Calculated properties

AlMnF$_5$ (Immm, No. 71) (+1.6% equibiaxial strain in (100)) was studied in mTASK, where its net magnetization equals 0.7 μB per atom.
Experiment gives InSe (phase not stated) a formation enthalpy of -28 kcal/mol (298 K). InSe (I4/mcm) was studied in LDA (remark: doubtful: it includes the strain energy of another functional's geometry), where its formation energy per atom equals -0.4 eV atom⁻¹.
Within HSE06, 4H hexagonal silver (+2% equibiaxial strain in (0001)) (remark: doubtful) is found to have a strain-induced change in total energy of 6.872 meV atom⁻¹.
Within r2SCAN, FeB-type titanium monosilicide (Pnma, No. 62) (+0.8% equibiaxial strain in (100)) is found to have a lowest zone-center optical phonon frequency (negative if imaginary) of 172.2 cm^-1.
Within HSE06, InLiNa$_2$Br$_2$Cl$_4$ (P1, No. 1) is found to have a calculated E$_{gap}$ of 4.6 eV.
Within LDA, Ir$_4$S$_3$OCl$_4$ (P3m1, No. 156) (remark: doubtful: the cell and its end members may not have kept one structure) is found to have a ΔE$_{mix}$ vs. P3m1 IrSCl and P3m1 IrOCl of 10.65 meV atom⁻¹.
Ge$_2$Se$_3$ (R$\bar{3}$, No. 148) was studied in rVV10, where its formation energy per atom equals -0.1 eV atom⁻¹.
When PbSnO3 (Fd-3m) is measured, the band gap is 2.8 eV (powder, UV-vis diffuse reflectance). Within HISS, lead metastannate (PbSnO$_3$) (Cmcm, No. 63) is found to have a calculated smallest valence-to-conduction band gap at the same k-point of 4.183 eV.